{"compound": "hexagonal AlMg7", "space_group": "No. 187", "method": "DFT-PBEsol", "average volume per atom [Å3/atom]": 21.6}
{"compound": "fcc Co", "experiment": "volume 11.17 Å³/atom (diffraction)", "method": "SCAN", "average volume per atom [Å3/atom]": 10.8}
{"compound": "3R-TaS2", "space_group": "R3m", "experiment": "TaS2 (Fmm2): volume 35.06 Å³/atom (diffraction)", "method": "PBE+D3(BJ)", "average volume per atom [Å3/atom]": 18.7}
{"compound": "rhombohedral Zn3CdS2Se2", "space_group": "No. 160", "method": "DFT (r2SCAN)", "average volume per atom [Å3/atom]": 22.5}